r²SCAN gives Sc5Sn3 (P6_3/mcm) a magnetization M of 0.0 μ_B/atom.
r²SCAN+D3 predicts that 6H-B phase of Ba3NiSb2O9 (remark: in its own antiferromagnetic order) has a magnetization M of 0.0 μ_B/atom.
vdW-DF-cx gives rock salt vanadium nitride a magnetization M of 0.0 μ_B/atom.
revPBE gives gadolinium hexaboride (Pm-3m) (remark: in its own antiferromagnetic order) a magnetization M of 0.0 μ_B/atom.
BLYP gives Pt2B (P63/mmc) a magnetization M of 0.0 μ_B/atom.
HSE06+D3 predicts that CePt (Cmcm) has a magnetization M of 0.5 μ_B/atom.
vdW-DF3-opt2 predicts that gadolinium scandate (Pnma) (remark: in its own antiferromagnetic order) has a magnetization M of 0.0 μ_B/atom.
r²SCAN+rVV10 predicts that ScNi2 (Fd-3m) has a magnetization M of 0.0 μ_B/atom.
optB88-vdW gives RuO2 (Pa-3) a magnetization M of 0.0 μ_B/atom.
r²SCAN gives filled skutterudite CeOs4P12 (remark: in its own antiferromagnetic order) a magnetization M of 0.0 μ_B/atom.
PBE0 gives full-Heusler Fe2MnSi a magnetization M of 0.1 μ_B/atom. Experimentally, it has a saturation moment per atom of 0.65 μB (magnetization).
r²SCANh predicts that GdAgGe (P-62m) (remark: in its own antiferromagnetic order) has a magnetization M of 0.0 μ_B/atom.
vdW-DF2 gives ScCo2 (Fd-3m) a magnetization M of 0.6 μ_B/atom.
r²SCAN+D4 gives La3Si2 (P4/mbm) a magnetization M of 0.1 μ_B/atom.
revPBE+D3 gives cubic Laves phase ZrCo2 a magnetization M of 0.0 μ_B/atom.
revPBE gives AlV4S8 (F-43m) a magnetization M of 0.4 μ_B/atom.
B3LYP predicts that molybdenum sesquisulfide (P2_1/m) has a magnetization M of 0.0 μ_B/atom.
B3LYP gives mullite-type BiMn2O5 (remark: in its own antiferromagnetic order) a magnetization M of 0.0 μ_B/atom.
GGA-PBE predicts that perovskite potassium nickel trifluoride (Pm-3m) (remark: in its own antiferromagnetic order) has a magnetization M of 0.0 μ_B/atom.
revPBE+D3 predicts that lithiophilite (lithium manganese phosphate) (remark: D3 may have made this false; in its own antiferromagnetic order) has a magnetization M of 0.0 μ_B/atom.
revTPSS gives Fe2Ge3 (P-4c2) a magnetization M of 0.0 μ_B/atom.
revPBE predicts that L12 ThRh3 has a magnetization M of 0.0 μ_B/atom.
HSE gives MnP-type iridium monosilicide (Pnma) a magnetization M of 0.1 μ_B/atom.
r²SCAN0 predicts that CeB6 (Pm-3m) has a magnetization M of 0.1 μ_B/atom.